Computed values

Within HSE06@PBE, elpasolite cesium sodium yttrium chloride (lattice parameters set to Cs2NaLaCl6 values) is found to have a computed minimum direct energy gap of 6.646 eV.
Within DFT (PBEsol), O5SnW [Pm] (+4.5% [001]/[010] shear strain) (remark: doubtful: the cells may differ in a second way, such as a distortion that only some of them made, so their differences needn't come from the stated change) is found to have a strain energy per atom of 2.620 meV atom⁻¹.
Within PET-MAD-S 1.6+D3(BJ) (machine-learned potential), a 2D sheet of boron phosphide is found to have an average in-plane Young's modulus of the sheet of 142.8 N/m.
Li2NbO6V [R-3] was studied in PBE+U, where its atomic volume equals 10 A^3/atom.
Within DFT (PBEsol), O8Si3Sn [Immm] is found to have a computed E_gap of 3.5 eV.
K2Ta2P3Cl3 [Amm2] was studied in DFT (PBE), where its atomic volume equals 23 A^3/atom.
Within DFT (PBE), marcasite-type OsP2 [Pnnm] (+1.6% uniaxial strain along [010], other dimensions held) is found to have a strain energy per atom of 6.198 meV atom⁻¹ and an applied uniaxial stress (σ > 0 for tension) of 8.186 GPa.
Mg3CdZn2O6 [Cm] (+1% biaxial strain in the (001) plane) was studied in SevenNet-0 (machine-learned potential), where its atomic volume equals 13 A^3/atom.
rosiaite-type calcium metaantimonate was studied in DFT (PBEsol), where its atomic volume equals 13 A^3/atom. Experimentally, CaSb2O6 (P-31m) has a volume of 13.27 Å³/atom (294 K, diffraction).
Within revPBE, GaN3ScY [P3m1] (under uniaxial strain of +2% in the [11-20] direction) is found to have a hole eff. mass (directional harmonic avg.) of 0.644 mₑ.
D019 Fe3Sn (ferromagnetic) was studied in DFT (PBE), where its a-axis length equals 5.463 angstrom, its cell length c equals 4.311 angstrom, its mass density equals 8.531 g cm⁻³ and its average nearest-neighbour interatomic distance equals 2.536 angstrom. In experiments on Fe3Sn (P63/mmc), a = 5.462, c = 4.354 Å (powder X-ray diffraction).
Within DFT (PBE), CN4SiTa4W4 [C222] (remark: doubtful: it includes the strain energy of another functional's geometry) is found to have an E_form of -0.1 eV/atom.
sulvanite-type copper niobium sulfide (uniaxial ε_[001] = +2%, ε⊥ = 0) was studied in MACE-MPA-0 (machine-learned potential), where its strain energy per atom equals 2.287 meV atom⁻¹ and its applied uniaxial stress (σ > 0 for tension) equals 1.674 GPa.
N7TaW6 [R-3] was studied in vdW-DF-cx (remark: doubtful: the average over energy may be far from the value at the Fermi level itself, and can even change the other way), where its density of states within about 0.4 eV of the Fermi energy equals 0.405 states/eV per atom.
Within DFT (PBE), O6SnTiZn2 [C2/m] (remark: doubtful) is found to have a hole eff. mass (directional harmonic avg.) of 1.030 mₑ.
Ga3InN4 [Pc] was studied in GFN1-xTB (tight binding), where its atomic volume equals 14 A^3/atom.
Heusler AlFe2V (-2% isotropic strain within the (110) plane) was studied in DFT (PBE), where its atomic volume equals 11 A^3/atom.
Hf2N4TiZr [P2/m] (+1% isotropic strain within the (100) plane) was studied in DFT (PBEsol), where its density of states within about 0.2 eV of the Fermi energy equals 0.355 states/eV per atom, its strain energy per atom equals 3.272 meV atom⁻¹ and its mean in-plane normal stress in the tension-positive convention equals 4.904 GPa.
BrCuTe2 [P21/c] (lattice parameters set to CuTe2I values) was studied in DFT-LDA, where its hole eff. mass (directional harmonic avg.) equals 1.477 mₑ.
O8SiSnZn4 [I-4] (-1.5% biaxial strain parallel to (110), zero out-of-plane strain) was studied in HSE06@PBE, where its computed minimum direct energy gap equals 3.743 eV.
Within WC, Cd6Mg2S3Se5 [Cm] is found to have a computed minimum direct energy gap of 0.998 eV.
BN2Sb [C2/m] (+1.2% isotropic strain within the (100) plane) was studied in rVV10, where its a-axis length equals 15.91 angstrom, its length of lattice vector b equals 2.889 angstrom, its cell length c equals 5.059 angstrom, its mass density equals 4.657 g cm⁻³, its average nearest-neighbour interatomic distance equals 1.634 angstrom and its shortest Sb–X distance (X in the first shell) equals 2.041 angstrom.
Within r2SCAN meta-GGA, C49 zirconium disilicide is found to have an atomic volume of 17 A^3/atom. As measured, ZrSi2 (Cmcm) has a volume of 16.79 Å³/atom (diffraction).
Within DFT (PBE), InN4Sc3 [C2/m] (at 3 GPa) is found to have a low-frequency dielectric constant of 46.